Task: estimate the BEEF-vdW result for double perovskite Cs2NaFeCl6 [#225].
Answer: spin moment of Fe 3.90 μB
In the lab, Cs2NaFeCl6 (Fm-3m) shows an ordered moment of 3.4 μB (for Fe, 1.5 K, neutron powder diffraction).

Q: What does HSE06 give for marcasite-type RuSb2 [#58]?
A: The formation energy is -0.4 eV/atom.
When it is measured, the formation enthalpy is -50.4 kJ/mol (give or take 0.016, by direct synthesis calorimetry).

Q: What does revPBE give for Heusler Ru2TiSi?
A: The lattice constant a is 6.020 Å.
Experimentally, Ru2TiSi (Fm-3m) has a = 5.96 Å (L2_1, powder, XRD Rietveld refinement).

Task: estimate the BLYP result for rock-salt PbTe [Fm-3m].
Answer: elastic constant C33 81.8 GPa, elastic constant C44 14.2 GPa and elastic constant C66 14.2 GPa
In experiments on PbTe (Fm-3m), the C44 is 13.4 GPa (NaCl structure, single crystal, 298 K, ultrasonic).

Q: What does PBEsol give for BGO (Bi4Ge3O12)?
A: The volume is 15 Å³/atom.
Measurements on it find a volume of 15.22 Å³/atom (diffraction).

Task: estimate the vdW-DF2 result for SbF3 [#40].
Answer: lattice constant a 7.306 Å, lattice constant b 7.555 Å and lattice constant c 5.011 Å
In the lab, it shows a = 7.26, b = 7.46, c = 4.95 Å (single crystal, single-crystal diffraction, on the paper's own axes).

Task: estimate the revPBE result for CuAs2O4 [#135] (remark: it relaxed far from the starting structure).
Answer: lattice constant a 10.823 Å and lattice constant c 5.701 Å
Experiment gives it a = 8.592, c = 5.573 Å (tetragonal trippkeite (schafarzikite type), crystal structure determination).

Q: What does RPBE give for Cr5B3 [#140]?
A: The magnetic moment is 0.0 μB/atom.

Q: What does r2SCAN+D4 give for Nb2CAs MAX phase [P63/mmc] (remark: the same as without the splitting, since it is a metal in r²SCAN+D4)?
A: The highest phonon at Γ with LO-TO splitting is 604 cm⁻¹.

Q: What does PBEsol give for Li2GeO3 [#36] (remark: the highest polar mode's)?
A: The TO phonon at Γ is 785 cm⁻¹.

Q: What does LDA give for Cu3CdTi4O12 [#204]?
A: The volume is 10 Å³/atom.
Measurements on it find a volume of 10.09 Å³/atom (diffraction).

Q: What does r2SCAN+D3 give for Ca3Ga3TaSi2O14 [#150]?
A: The static dielectric constant is 24.
Measurements on it find a static permittivity of 18.2 (langasite structure, ordered, single crystal, along a, 298 K, component 11).

Q: What does optB88-vdW give for layered perovskite Sr2TiO4 (remark: without LO-TO splitting)?
A: The highest zone-center phonon is 548 cm-1.
Measurements on Sr2TiO4 (I4/mmm) find a highest zone-centre phonon of 578 cm⁻¹ (powder, Raman).

Q: What does r²SCAN give for hcp Zn [P63/mmc]?
A: The cohesive energy is 1.47 eV per atom.
Measurements on Zn (P63/mmc) find a cohesive energy of 130.4 kJ/mol (heat of sublimation).

Q: What does HSE06 give for pyrite-type SiAs2?
A: The lattice constant a is 6.025 Å.
Experiment gives it a = 6.023 Å (diffraction).

Task: estimate the RPBE result for β-pyrochlore CsOs2O6.
Answer: spin moment of Os 0.00 μB

Q: What does B3LYP give for zincblende HgSe?
A: The isotropic shear modulus is 15.6 GPa, the isotropic Young's modulus is 41.8 GPa, the isotropic Poisson's ratio is 0.336, the elastic constant C11 is 54.1 GPa, the elastic constant C12 is 36.7 GPa and the elastic constant C13 is 36.7 GPa.
When it is measured, the shear modulus is 14.8 GPa (isotropic average of measured elastic constants), the Poisson's ratio is 0.361 (isotropic average of measured elastic constants), the C11 is 61 GPa (300 K) and the C12 is 51 GPa (single crystal).

Q: What does HSE06 give for CsSc(SeO3)2 [#62] (geometry: r2SCAN)?
A: The computed band gap is 5.9 eV.
As measured, it has an optical gap of 5.2 eV (298 K, UV-vis diffuse reflectance).

Q: What does evGW0 give for Li2ZnSnSe4 [Pc] (on the r2SCAN structure)?
A: The computed band gap is 3.3 eV.
Measurements on it find a band gap of 2.0 eV (powder, diffuse reflectance).

Q: What does r2SCAN0 give for Tb3Fe5O12 [#230] (remark: 4f moments left out)?
A: The spin moment of Fe is 4.11 μB.

Task: estimate the LDA result for zinc-blende GaP [F-43m].
Answer: TO phonon at Γ 365 cm⁻¹
Measurements on GaP (F-43m) find a zone-centre TO phonon of 367 cm⁻¹ (zincblende, Raman).

Task: estimate the PBE0 result for chalcopyrite AgGaS2 (remark: the highest of several in any direction).
Answer: LO phonon at Γ 397 cm⁻¹

Q: What does revPBE+D3 give for pyromorphite (Pb5(PO4)3Cl)?
A: The electronic permittivity is 4.35.

Q: What does PBEsol give for rock-salt KCl [Fm-3m]?
A: The lattice constant a is 6.243 Å.
When it is measured, a = 6.293 Å (diffraction).